compound; symmetry; system; method; remark; result; measured
PoO2; Fm-3m, no. 225; under biaxial strain of +1% in the (001) plane; r²SCAN; -; mean atomic volume 14 Å³/atom; unstrained PoO2 (Fm-3m): volume 15.33 Å³/atom (diffraction)
ordered Mg0.2Cd0.4Hg0.4Te; Imm2, no. 44; -; r²SCAN; without LO-TO splitting; highest-frequency Γ mode without LO–TO splitting 263 cm⁻¹; -
NiAs-type ScTe; -; uniaxial [11-20] strain of +1.5%; GGA-PBEsol; without LO-TO splitting; highest-frequency Γ mode without LO–TO splitting 226 cm⁻¹; -
CsInTe; P3m1, no. 156; -; GGA-PBEsol; -; "second-order elastic constant C33 22.98 GPa; second-order elastic constant C44 12.37 GPa; highest Γ-point phonon frequency of the simulation cell 126.6 cm⁻¹; Poisson's ratio (Voigt–Reuss–Hill average) 0.316; polycrystalline P-wave velocity 2.263 km/s; polycrystalline transverse sound velocity 1.173 km/s"; -
LiVTe2; P6_3/mmc, no. 194; under biaxial strain of +2% in the (0001) plane; HSE; -; lowest zone-centre optic mode frequency (negative when imaginary) 37.00 cm⁻¹; -
Pt5Au; P4/mmm, no. 123; -; GGA-PBEsol; -; mean atomic volume 15 Å³/atom; -
ordered NaBeAs0.25P0.75; I4mm, no. 107; -; r²SCAN+D4; without LO-TO splitting; highest-frequency Γ mode without LO–TO splitting 591 cm⁻¹; -
ordered CdSe0.2Te0.8; Imm2, no. 44; -; GGA-PBEsol; -; mean atomic volume 33 Å³/atom; -
CaTi2Ir2; I4/mmm, no. 139; at p = 5 GPa; SevenNet-l3i5 (machine-learned potential); -; mean atomic volume 19 Å³/atom; -
Sc3RhZn2; P4/mmm, no. 123; -; SG4; -; mean atomic volume 17 Å³/atom; -
ordered Sr0.25Ca0.75Se2; P2, no. 3; -; GGA-PBEsol; -; "harmonic average of the effective mass of holes over crystal directions 0.703 m_0; isotropic shear modulus μ (Hill approximation) 20.09 GPa; Young's modulus (Voigt–Reuss–Hill average) 52.44 GPa; highest Γ-point phonon frequency of the simulation cell 233.3 cm⁻¹; E_mix (ref. SrSe2 and CaSe2, both C2/c) 3.332 meV atom⁻¹; Poisson's ratio (Voigt–Reuss–Hill average) 0.305"; -
ordered Na0.5Rb0.5TaS2; P-3m1, no. 164; -; r²SCAN; -; "Tr(κL)/3 at room temperature 14.19 W/(m·K); lattice thermal conductivity perpendicular to the c axis at room temperature 19.59 W/(m·K); mean κ_lat of the monoisotopic crystal at room temperature 14.53 W/(m·K)"; -
NbPt2; Fd-3m, no. 227; -; HSE12; -; lowest zone-centre optic mode frequency (negative when imaginary) -68.90 cm⁻¹; -
ordered In0.2Ga0.8N; Imm2, no. 44; -; GGA-PBEsol; -; E_f -0.4 eV/atom; -
Ti3BC3; P4/mmm; on the lattice of Sc3BC3; MS-B86bl; -; DOS within ~0.2 eV of EF 0.320 states/eV per atom; -
Pb2HgSnS4; Pmm2, no. 25; -; optB86b-vdW; -; DOS within ~0.2 eV of EF 0.128 states/eV per atom; -
Nb3Ir5; Amm2; -; MS-PBEl; -; mean atomic volume 15 Å³/atom; -
Ni4In5Sn3; P-43m; -; r²SCAN; -; E_f -0.2 eV/atom; -
AuBiW2O8; P-1, no. 2; -; vdW-DF-C09; doubtful; effective mass of electrons 1.26 m_0; -
2H-NbS2; -; under biaxial strain of -2.4% in the (0001) plane; BEEF-vdW; -; mean atomic volume 20 Å³/atom; -
cristobalite-type BPO4; I-4; at 4 GPa; vdW-DF3-opt1; -; mean atomic volume 10 Å³/atom; BPO4 (I-4) at ambient pressure: volume 10.38 Å³/atom (diffraction)
VCr3W2; Amm2, no. 38; -; LAK; doubtful: it includes the strain energy of another functional's geometry; E_mix (ref. V2W and Cr2W, both I4/mmm) -40.78 meV atom⁻¹; -
LaRuGeN; P4/nmm, no. 129; -; DFT-LDA; -; mean atomic volume 17 Å³/atom; -
2-MnP4; -; under biaxial strain of +1% in the (010) plane; MACE-MPA-0+D3(BJ) (machine-learned potential); -; "energy relative to the unstrained structure 3.388 meV atom⁻¹; average of the two in-plane principal stresses (tension taken as positive) 3.876 GPa"; -